Computed values

1. HfZrTi2O8 (P422): SCAN mean electron effective mass 3.27 m_e
2. NaH (Fm-3m), +1.2% uniaxial strain along [001]: LDA mean electron effective mass 0.45 m_e
3. 4H-SiC: GW (G0W0@PBE) theoretical band gap 3.07 eV; vs experiment: band gap 3.23 eV (4H, indirect)
4. GaAl3N4 (Cm): r²SCAN volume 10.6 Å³/atom
5. LiAg3 (P6_3/mmc), (0001) in-plane biaxial strain of +1%: PBEsol strain normal to the (0001) plane -0.942 %
6. FePt2Ni5 (P4/mmm), (001) in-plane biaxial strain of -0.75%: PET-OMat-S (machine-learned potential) volume 12.1 Å³/atom
7. GeSnO4 (P-42_1m): PBEsol hole mass (harmonic mean over directions) 1.413 m_e
8. ThPb2 (P4/nmm): r²SCAN density 11.45 g/cm³, mean distance to the nearest neighbour 3.244 Å, lattice constant a 4.614 Å, lattice constant c 8.806 Å, mean distance from the Pb site to its first shell of neighbours 3.346 Å
9. Hg2Mn3O8 (C2/m): r²SCAN (remark: doubtful) hole mass (harmonic mean over directions) 5.904 m_e
10. LiCdAsO4 (I-4): PBE volume 15.1 Å³/atom
11. Fe2Co3PtNi2 (Pmmm): rVV10 density of states within about 0.2 eV of the Fermi level 0.777 states/eV per atom, spin polarisation near the Fermi level -44.68 %, largest spin moment on one atom 2.683 μB
12. Ta2NbN3 (P-62m): PBE volume 11.5 Å³/atom
13. LaScAl2O6 (I-42m): PBE mean electron effective mass 1.40 m_e
14. ScInN2 (R3m): PBE elastic constant C13 80.08 GPa, elastic constant C33 218.8 GPa, elastic constant C44 36.01 GPa, Poisson's ratio (Hill average) 0.341, longitudinal speed of sound in a polycrystal 6.154 km/s, transverse speed of sound in a polycrystal 3.023 km/s
15. Li7SbO6 (R3): r²SCAN+SOC volume 9.2 Å³/atom; vs experiment: volume 9.05 Å³/atom (diffraction)
16. K2TaNbO6 (P4mm), +0.8% biaxial strain in the (001) plane: PBE volume 13.3 Å³/atom